* InSbO4 (indium antimonate) (P2/c): HSE06 calculated band gap 2.91 eV
* Sr2BeO3 (C2/c), (130) surface: r²SCAN+rVV10 surface energy 0.88 J/m2
* Ag4CrIr3(SO4)8 (P-1): r²SCANh calculated band gap 2.89 eV
* Zr2Nb2Pt (I4/mmm): r2SCAN density 9.84 g/cm³, energy above competing phases 12 meV/atom, cohesive energy 6.47 eV/atom, states at Fermi level 0.89 per eV per atom
* Ga7Sb(BF4)8 (I-42m): HSE06 calculated least direct gap 1.93 eV, calculated band gap with spin-orbit coupling 1.97 eV
* Ba8Ag7CuTe8F8 (I-4m2): r²SCAN+rVV10 net magnetic moment 0.00 μB/atom
* W15Mo16Cr (F-43m): r2SCAN net magnetic moment 0.00 μB/atom
* Ta5C4 (I4/m): r2SCAN volume 12.1 Å³/atom
* pyrochlore cadmium pyrotantalate, Ti substituting for Cd (TiCd): the study of a defect in HSE06 (with r²SCAN's lattice and size correction) defect's deepest level by HSE06, from the nearer band edge 0.32 eV
* MgHf3Pt2 (Fd-3m): r2SCAN shear modulus 48 GPa, Young's modulus 127 GPa
* alpha-tin tungstate: r2SCAN density 7.36 g/cm³, energy above competing phases 2 meV/atom, cohesive energy 5.79 eV/atom
* IrZn3 (Pm-3m), (111) surface: r2SCAN work function 4.78 eV
* Ag2MgSiTe4 (I-4), (001) surface: r2SCAN (remark: may be polar) surface energy 0.39 J/m2
* ZrPd7As2 (I4/mmm), (001) surface: the study of adsorption in BEEF-vdW (on RPBE's structures) spread of the adsorption energy of H over BEEF-vdW's ensemble 0.11 eV, spread of the adsorption energy of CO over BEEF-vdW's ensemble 0.18 eV, spread of the adsorption energy of H less that of CO over BEEF-vdW's ensemble 0.13 eV
* BaAgSF (P4/nmm), (101) surface: r2SCAN surface energy 0.61 J/m2
* Sc2SiS (Cmcm): HSE06 net magnetic moment 0.00 μB/atom
* langasite-type Sr3Fe3NbSi2O14: HSE06 calculated band gap 4.11 eV
* CrTa2O6 (P4_2/mnm), (110) surface: HSE06, as a correction to r²SCAN+rVV10 (remark: the crystal distorts in a learned potential) ionisation energy by HSE06 5.07 eV, electron affinity by HSE06 at the most stable face 4.05 eV
* Hf2MnAl3 (R-3m): r2SCAN volume 16.9 Å³/atom
* PtPb2 (I4/mcm), (211) surface: r2SCAN work function 4.00 eV
* diamond-cubic Ge (Fd-3m), Rh on Ge's site: r²SCAN, against HSE06's band edges defect's donor level, below the conduction-band bottom 0.69 eV, defect's acceptor level, above the valence-band top 0.31 eV, defect's deepest level, from the nearer band edge 0.31 eV
* SrPbGeO5 (P-1): r2SCAN net magnetic moment 0.00 μB/atom
* SrCdSbH (P3m1): r²SCAN+rVV10 bulk modulus 43 GPa
* Pb (lead) (Fm-3m), (111) surface: r2SCAN work function 3.59 eV; vs measured: work function 3.8 eV ((111) face, 78 K, constant-current STS of field emission resonances)